Computed values

gray antimony (Sb), +1.5% biaxial strain in the (0001) plane; GGA-PBEsol; volume per atom 30.2 Å3/atom; vs measured: unstrained Sb (R-3m): volume 30.21 Å³/atom (299 K, diffraction)
Ru₂Si (P6₃/mmc), at 6 GPa; r2SCAN meta-GGA; volume per atom 12.9 Å3/atom
PbSi₉ (R3m), at 4 GPa; GFN1-xTB (tight binding); volume per atom 22.5 Å3/atom
InCuO₂ (P4mm); GGA-PBE; volume per atom 13.3 Å3/atom; vs measured: InCuO2 (R-3m): volume 13.60 Å³/atom (diffraction)
cubic ReO3 (Pm-3m); optB88-vdW; volume per atom 13.3 Å3/atom; vs measured: volume 13.02 Å³/atom (diffraction)
NbP (I4₁md); DFT-LDA; volume per atom 15.4 Å3/atom
Ti3GeO8 (Cm), -1.5% biaxial strain in the (100) plane; GFN1-xTB (tight binding) (remark: doubtful: it relaxed to a cell whose proportions differ from the given one's by over 8%); volume per atom 10.2 Å3/atom
HfNi2Sb (P63/mmc); GGA-PBEsol; volume per atom 15.3 Å3/atom
Al₄Mg₃ (C2/m), -1% biaxial strain in the (001) plane; DFT-LDA; volume per atom 17.9 Å3/atom
CdHgS2 (Cm); r2SCAN meta-GGA; volume per atom 25.8 Å3/atom
GaIn₃Se₃S (P3m1), -4.5% biaxial strain in the (0001) plane; PET-OMat-S+D3(BJ) (machine-learned potential); volume per atom 25.6 Å3/atom
InCuTb (P6̄2m), -1.5% biaxial strain in the (0001) plane; PET-OMat-S (machine-learned potential); volume per atom 21.1 Å3/atom
zinc blende AlP (F4̄3m); PET-OMat-S (machine-learned potential); volume per atom 20.9 Å3/atom
1T-CrSe₂; rVV10; volume per atom 20.9 Å3/atom
ordered Sn₀.₅Ge₀.₅O (P4/nmm), +4.5% biaxial strain in the (001) plane; r²SCAN+rVV10; volume per atom 16.4 Å3/atom
AlLa₃O₆ (P3m1); GGA-PBEsol; volume per atom 14.4 Å3/atom